crystal, symmetry, system, functional, result, measured
LiNi2, "Fd-3m, #227", -, DFT (PBEsol), ν_VRH 0.257; longitudinal sound velocity v_l (polycrystalline) 6.016 km s⁻¹; transverse acoustic velocity v_T in polycrystalline form 3.439 km s⁻¹; Debye temperature from elastic constants 499.2 K, -
montroydite (HgO), Pnma, -, PET-OMat-S+D3(BJ) (machine-learned potential), V/N 16.9 Å³ per atom, volume 16.07 Å³/atom (diffraction)
La8P4Se2S, "C2/m, #12", -1.6% uniaxial strain along [010], HSE12+SOC, mean density of states in a window of roughly ±0.4 eV centred on E_F 0.363 states/eV per atom, -
CCl2F3I, Cmce, -1.2% uniaxial strain along [001], HSE06+D3(BJ), calculated energy gap 3.37 eV, -
VCr5RhNi, "Pmm2, #25", -, DFT (PBEsol), V/N 11.7 Å³ per atom, -
Sb2SSeTe, "C2/m, #12", -1% biaxial strain in the (100) plane, r²SCAN+D3(BJ), strain-induced change in total energy 1.722 meV/atom; mean in-plane stress σ_∥ (positive = tensile) -0.977 GPa, -
Sr2CrTaO6, "P4/mbm, #127", spins ferromagnetic, r2SCAN meta-GGA, net spin moment 0.30 μB per atom, -
Sr2LiZn2Sb3, "P6_3/mmc, #194", at 0.5 GPa, PET-OMat-S (machine-learned potential), V/N 27.7 Å³ per atom, -
sulvanite Cu3VS4, "P-43m, #215", -, DFT (PBEsol), directional harmonic mean hole mass ⟨1/m_h*⟩⁻¹ 0.698 mₑ, -
CoPd2, "Immm, #71", "+2.25% biaxial strain in the (001) plane, other dimensions held", DFT (PBEsol), orbital magnetic moment of the most magnetic element 0.110 μ_B; mean in-plane stress σ_∥ (positive = tensile) 9.327 GPa, -
BaCaPb, "Pnma, #62", -1% biaxial strain in the (100) plane, r2SCAN meta-GGA, longest center-to-vertex distance in the Ca coordination polyhedron 3.318 Å; strain perpendicular to the (100) plane 0.636 %, -
Li3BiO4, "I-42m, #121", -, PET-OMat-S (machine-learned potential), bulk modulus B 54 GPa, -